Computed values

According to r2SCAN+rVV10, tetragonal CsGaTe2 (I4/mcm, tetragonal) has an E_form of -0.9 eV atom⁻¹.
According to r2SCAN+rVV10, monoclinic CsSc12Si2Te12 (P2/m, monoclinic) has an E_form of -1.3 eV atom⁻¹.
According to r2SCAN+rVV10, tetragonal Be4PoTe3 (I-42m, tetragonal) has an E_form of -0.4 eV atom⁻¹.
In the lab, ZnSeO4 (phase not stated) shows a formation enthalpy of -664.73 kJ/mol (298.15 K, solution calorimetry). According to DFT-HSE06, tetragonal zinc selenate (I-4, tetragonal) has an E_form of -1.0 eV atom⁻¹.
At the r2SCAN+rVV10 level, monoclinic ordered SnTe0.25S0.75 (Pm, monoclinic) shows an E_form of -0.4 eV atom⁻¹.
At the HSEsol level, spinel cadmium aluminum sulfide shows an E_form of -1.1 eV atom⁻¹.
In experiments on InTe (I4/mcm), the formation enthalpy is -71.2 kJ/mol (298.15 K, direct synthesis in a calorimetric bomb). According to DFT-r2SCAN, hexagonal indium(II) telluride (P63/mmc, hexagonal) has an E_form of -0.5 eV atom⁻¹.
According to r2SCAN+rVV10, NaAlSe2 (C2/c) has an E_form of -1.2 eV atom⁻¹.
According to DFT-PBEsol, cubic SrLaMnAlO6 (F-43m, cubic) has an E_form of -2.9 eV atom⁻¹.
According to r2SCAN+rVV10, tetragonal CsLiWSe4 (I-4, tetragonal) has an E_form of -0.9 eV atom⁻¹.
According to DFT-r2SCAN, orthorhombic Na2CaTeBr2 (Ibam, orthorhombic) has an E_form of -1.8 eV atom⁻¹.
At the DFT-r2SCAN level, triclinic Li3Nb16O32 (P-1, triclinic) shows an E_form of -2.7 eV atom⁻¹.
At the DFT-r2SCAN level, orthorhombic KEr2CuS4 (Cmcm, orthorhombic) shows an E_form of -1.9 eV atom⁻¹.
According to r2SCAN+rVV10, rhombohedral quicksilver (spin polarization neglected) has an E_form of 0.0 eV atom⁻¹.
At the DFT-r2SCAN level, Ni3RhPt2 (Cmmm) shows an E_form of -0.1 eV atom⁻¹.
According to DFT-r2SCAN, tetragonal Sc7Pd40Sn8Si (I4/mmm, tetragonal) (spin polarization neglected) has an E_form of -0.7 eV atom⁻¹.
At the HSE06+D3 level, tetragonal CsAl2SbTe2 (P42/mmc, tetragonal) shows an E_form of -0.7 eV atom⁻¹.
According to DFT-r2SCAN, orthorhombic potassium tetrafluorogallate (Pnma, orthorhombic) has an E_form of -3.0 eV atom⁻¹.
According to DFT-r2SCAN, tetragonal Y2ScS4 (I4/mmm, tetragonal) has an E_form of -2.3 eV atom⁻¹.
At the DFT-r2SCAN level, tetragonal Ti4W5Re3Au3 (I4mm, tetragonal) shows an E_form of -0.2 eV atom⁻¹.
According to rev-vdW-DF2, orthorhombic indium oxide bromide (Pmmn, orthorhombic) has an E_form of -1.3 eV atom⁻¹.
At the DFT-r2SCAN level, orthorhombic La2FeIr2 (Cmce, orthorhombic) shows an E_form of -0.6 eV atom⁻¹.
At the DFT-r2SCAN level, monoclinic Y4NiTe3 (P2/c, monoclinic) shows an E_form of -1.3 eV atom⁻¹.
According to DFT-r2SCAN, monoclinic Cu2Mg10Zn13Te24 (Pm, monoclinic) has an E_form of -0.7 eV atom⁻¹.
At the DFT-r2SCAN level, hexagonal TiVGaC (P63mc, hexagonal) shows an E_form of -0.7 eV atom⁻¹.
According to DFT-PBEsol, tetragonal Li2CoRuSb2 (P-4m2, tetragonal) has an E_form of -0.3 eV atom⁻¹.
According to DFT-r2SCAN, Ni2Cu2Al3Si (Pn-3m) has an E_form of -0.3 eV atom⁻¹.
As measured, Mo3Ga (Pm-3n) has a formation enthalpy of -66.4 kJ/mol (powder, high-temperature direct synthesis calorimetry). According to DFT-r2SCAN, A15 Mo3Ga has an E_form of -0.2 eV atom⁻¹.
According to HSEsol, orthorhombic MgAlSbTe (Pmn21, orthorhombic) has an E_form of -0.6 eV atom⁻¹.
According to DFT-r2SCAN, rhombohedral SnSiO3 (R-3, rhombohedral) has an E_form of -2.3 eV atom⁻¹.
According to r2SCAN+rVV10, Nb4Pb2C3 (P-3m1) has an E_form of -0.5 eV atom⁻¹.
At the DFT-HSE06 level, BaSr3Ti4O12 (P4/mmm) shows an E_form of -3.3 eV atom⁻¹.